When Cd$_5$S$_4$Te (space group R3m) is calculated with Stillinger-Weber (force field), the elastic stiffness constant C$_{44}$ is 32.24 GPa, the ν (Hill average) is 0.251, the longitudinal acoustic velocity (polycrystalline average) is 4.506 km s⁻¹, the v$_t$ (polycrystal) is 2.600 km s⁻¹ and the Debye temperature Θ$_D$ from the average sound velocity is 288.4 K.
We ran r²SCAN on ZnIn3PTeSe3 (space group P1) and found that its CBM effective mass is 0.13 m₀.
We ran AM05 on Cs$_2$BaSrF$_6$ (space group Fm-3m) and found that its CBM effective mass is 0.48 m₀.
Experiment gives ScCo2Sn (Fm-3m) at ambient pressure an ordered moment of 0.55 μB (for Co, magnetization at 5 K). We ran OFR2 on Heusler ScCo$_2$Sn (at 10 GPa) and found that its average DOS within approximately ±0.2 eV of the Fermi level is 0.335 states/eV per atom, its average Fermi velocity is 4.541 10⁵ m/s, its spin polarization around the Fermi energy is 80.68 % and its maximum local spin moment is 0.675 μB.
We ran r²SCAN on Au$_2$ZnSnTe$_4$ (space group I-4) (remark: without LO-TO splitting) and found that its maximum zone-center phonon frequency (no LO-TO splitting) is 177 1/cm.
We ran r2SCAN+D3(BJ) on InSeS$_2$ (space group P1) and found that its volume per atom is 26.0 Å^3/atom.
When NaAlSnTe$_4$ (space group I-4) is calculated with AM05, the CBM effective mass is 0.52 m₀.
When Ti$_4$N (space group Pm-3m) is calculated with r²SCAN, the ν (Hill average) is 0.275, the longitudinal acoustic velocity (polycrystalline average) is 7.746 km s⁻¹, the v$_t$ (polycrystal) is 4.314 km s⁻¹ and the Debye temperature Θ$_D$ from the average sound velocity is 587.3 K.
When cubic antiperovskite Mg$_3$NSb is calculated with PET-OMat-S+D3(BJ) (machine-learned potential), the orientation-averaged phonon thermal conductivity at 300 K is 8.505 W/mK and the isotopically pure lattice thermal conductivity κ$_{pure}$ at 300 K, averaged over x, y and z is 8.751 W/mK.
When RhCu3Al4 (space group P4/mmm) is calculated with HSE06, the lowest optical phonon frequency at Γ (imaginary shown as negative) is 86.59 1/cm.
We ran r²SCAN on Rb$_2$GeSeTe (space group P2$_1$/m) (remark: without LO-TO splitting) and found that its maximum zone-center phonon frequency (no LO-TO splitting) is 256 1/cm.
When trigonal LiIrSe2 (space group P-3m1, No. 164) is calculated with PBEsol, the enthalpy of formation is -0.65 eV per atom.
We ran r²SCAN on InAlAsSb (space group Pmm2) (+2.4% [010] uniaxial strain) and found that its d$_{max}$ from As to its first coordination shell is 2.678 Å and its mean strain normal to the load axis is -0.659 %.
In the lab, LaFeO3 (orthorhombic perovskite, Pnma) shows an ordered moment of 3.9 μB (for Fe). When cubic LaFeO$_3$ is calculated with HSEsol, the maximum local spin moment is 4.143 μB.
When Sc$_3$Zn$_4$Si$_2$ (space group P-62m) is calculated with HSE06, the calculated bandgap is 0.00 eV.
When CaMgSn (space group P4/nmm) is calculated with r2SCAN+SOC, the average DOS within approximately ±0.4 eV of the Fermi level is 0.150 states/eV per atom.